Computed values

At the DFT (r2SCAN) level, Ba$_{7}$GdAlZrTi$_{6}$O$_{24}$ (R3m) shows a computed band gap E$_{g}$ of 2.9 eV.

At the hybrid DFT (HSE06) level, pre-perovskite PbTiO$_{3}$ (I4/m) shows a computed band gap E$_{g}$ of 3.6 eV.

At the hybrid DFT (HSE06) level, EuF2 (Fm-3m) shows a computed band gap E$_{g}$ of 2.5 eV.

At the DFT (r2SCAN) level, LiCu$_{5}$Mg$_{3}$Zn$_{4}$Al$_{4}$Se$_{16}$ (P1) shows a computed band gap E$_{g}$ of 0.9 eV.

At the DFT (r2SCAN) level, Ta$_{2}$CoAl$_{3}$ (R-3m) shows a computed band gap E$_{g}$ of 0.0 eV.

According to evGW0, BiAlS$_{3}$ (Cm) has a computed band gap E$_{g}$ of 3.0 eV.

At the r²SCAN+rVV10 level, Ga$_{3}$AsSe$_{3}$ (Cm) shows a computed band gap E$_{g}$ of 0.8 eV. Measurements on Ga2.25As0.75Se2.25 (alloy, sphalerite, F-43m) find a band gap of 1.7 eV (conductivity and Hall vs temperature).

At the hybrid DFT (HSE06) level, RbGaO$_{2}$ (Pbca) shows a computed band gap E$_{g}$ of 4.9 eV.

At the hybrid DFT (HSE06) level, Sr$_{4}$Sb$_{2}$O (Pnma) shows a computed band gap E$_{g}$ of 1.7 eV.

At the hybrid DFT (HSE06) level, K3V5O14 (P31m) shows a computed band gap E$_{g}$ of 3.5 eV.

At the DD-RSH-CAM with spin-orbit coupling level, Ba3V2O8 (R-3m) shows a computed band gap E$_{g}$ of 7.2 eV. When it is measured, the band gap is 3.8 eV (powder, diffuse reflectance).

According to hybrid DFT (HSE06), Ba$_{3}$Sc$_{2}$O$_{5}$F$_{2}$ (I4/mmm) has a computed band gap E$_{g}$ of 5.5 eV.

At the hybrid DFT (HSE06) level, ScInO$_{3}$ (R3c) shows a computed band gap E$_{g}$ of 4.5 eV.

According to hybrid DFT (HSE06), GeSi7 (P63mc) has a computed band gap E$_{g}$ of 0.9 eV.

According to r²SCAN+rVV10, CsNbSe$_{2}$ (P6$_{3}$/mmc) has a computed band gap E$_{g}$ of 0.3 eV.

According to hybrid DFT (HSE06), HfTe$_{4}$ (P2$_{1}$/m) has a computed band gap E$_{g}$ of 0.6 eV.

At the hybrid DFT (HSE06) level, Sr3BSbN2 (Pnma) shows a computed band gap E$_{g}$ of 2.2 eV.

At the hybrid DFT (HSE06) level, Ru$_{4}$PoTe$_{7}$ (R3) shows a computed band gap E$_{g}$ of 0.6 eV.

According to hybrid DFT (HSE06), Na$_{2}$MgB$_{4}$C$_{4}$ (P2/c) has a computed band gap E$_{g}$ of 1.9 eV.

At the DFT-LDA level, Sc$_{2}$Hf$_{5}$TiN$_{8}$ (P4/mmm) shows a computed band gap E$_{g}$ of 0.0 eV.

At the hybrid DFT (HSE06) level, RbKHg$_{2}$F$_{6}$ (Pmc2$_{1}$) shows a computed band gap E$_{g}$ of 2.8 eV.

At the DFT (r2SCAN) level, Cu$_{2}$FeS$_{3}$ (Cc) shows a computed band gap E$_{g}$ of 0.0 eV.

At the HSE06+D3 level, HgIF (P2$_{1}$/m) shows a computed band gap E$_{g}$ of 1.8 eV.

At the hybrid DFT (HSE06) level, V$_{2}$O$_{5}$·3H$_{2}$O (C2) shows a computed band gap E$_{g}$ of 3.3 eV.

According to hybrid DFT (HSE06), Ag$_{6}$Mg$_{3}$P$_{4}$S$_{16}$ (Pc) has a computed band gap E$_{g}$ of 3.2 eV.

At the HSE06 with spin-orbit coupling level, Ag$_{2}$CdGeSe$_{4}$ (I-4) shows a computed band gap E$_{g}$ of 1.1 eV.

At the HSEsol level, MgScReN4 (P4122) shows a computed band gap E$_{g}$ of 2.7 eV.

According to DD-RSH-CAM, chrysoberyl (BeAl$_{2}$O$_{4}$) has a computed band gap E$_{g}$ of 10.4 eV. As measured, it has a band gap of 9.0 eV (approximate value).

At the r²SCANh level, HgPt35S36 (Pmmm) shows a computed band gap E$_{g}$ of 1.3 eV.

At the DFT (r2SCAN) level, BPH (P-3m1) shows a computed band gap E$_{g}$ of 2.5 eV.

According to hybrid DFT (HSE06), Li$_{2}$CaZr$_{2}$N$_{4}$ (R-3m) has a computed band gap E$_{g}$ of 2.0 eV.

According to hybrid DFT (HSE06), α-GaPO$_{4}$ (P3$_{1}$21) has a computed band gap E$_{g}$ of 6.6 eV. In experiments on it, the band gap is 7.1 eV.